According to DFT (PBEsol), Ru2Co3Al5 (space group P4/mmm) has a mean atomic volume of 12.1 A^3/atom. At the hybrid DFT (HSE06) level, orthorhombic FeCo₄Pt₆Cu (space group Pmm2) (remark: doubtful: the cell isn't fully relaxed) shows a mean atomic volume of 14.1 A^3/atom. At the PET-OMat-S (machine-learned potential) level, orthorhombic CdHgS₂ (space group Pmc2₁) shows a mean atomic volume of 26.6 A^3/atom. According to DFT (r2SCAN), In2Cu2Sn (space group C2/c) has a mean atomic volume of 20.2 A^3/atom. According to r2SCAN+D3(BJ), orthorhombic Ba₂Au₂Sn (space group Immm) has a mean atomic volume of 29.8 A^3/atom. As measured, V2O5 (Pmmn) has a volume of 12.91 Å³/atom (diffraction). According to r2SCAN+D3(BJ), beta-V2O5 (space group P21/m) has a mean atomic volume of 11.2 A^3/atom. According to SevenNet-0 (machine-learned potential), CaTl2Br4 (space group C2/m) has a mean atomic volume of 36.6 A^3/atom. At the DFT (PBEsol) level, orthorhombic NbRuP (space group Pnma) shows a mean atomic volume of 13.9 A^3/atom. According to DFT (PBEsol), monoclinic KAgCl₃ (space group C2/c) has a mean atomic volume of 27.7 A^3/atom. At the DFT (r2SCAN) level, trigonal CsHgInCl₆ (space group P312) shows a mean atomic volume of 34.6 A^3/atom. At the LC-ωPBE level, Fr2ZnCdSbAs (space group Cm) shows a mean atomic volume of 35.5 A^3/atom. At the DFT (PBEsol) level, Co5Al3 (space group Cmmm) shows a mean atomic volume of 11.1 A^3/atom. According to DFT (r2SCAN), orthorhombic W₃SiO₈ (space group Immm) has a mean atomic volume of 10.2 A^3/atom. According to DFT (PBEsol), rhombohedral Li₂BaCd₂Ge₂ (space group R-3m) has a mean atomic volume of 22.1 A^3/atom. At the PET-OMat-S (machine-learned potential) level, Ga2Al2BP5 (space group Cm) shows a mean atomic volume of 18.8 A^3/atom. According to rev-vdW-DF2, tetragonal La₂Bi₂O₄I₃Br (space group I4mm) has a mean atomic volume of 24.8 A^3/atom. According to rVV10, rhombohedral ZrBrCl (space group R3m) has a mean atomic volume of 23.6 A^3/atom. According to r2SCAN+rVV10, tetragonal Co₂ZnSi (space group P4/mmm) has a mean atomic volume of 10.7 A^3/atom. According to DFT (r2SCAN), tetragonal Ba₃MgAg₂ (space group P4/mmm) has a mean atomic volume of 36.6 A^3/atom. According to DFT (PBEsol), Pb3SnTe2Se2 (space group C2/m) has a mean atomic volume of 30.3 A^3/atom. At the DFT (PBEsol) level, LaHfRh2 (space group P4/mmm) shows a mean atomic volume of 19.2 A^3/atom. At the DFT (r2SCAN) level, Fe16InGa (space group C2/m) (remark: doubtful) shows a mean atomic volume of 12.4 A^3/atom. According to optB88-vdW, orthorhombic LaAu₂ZnGa (space group F222) (remark: doubtful: it relaxed to a cell whose proportions differ from the given one's by over 8%) has a mean atomic volume of 21.4 A^3/atom. At the GAM level, Ru2In3Pb (space group Fmmm) shows a mean atomic volume of 23.0 A^3/atom.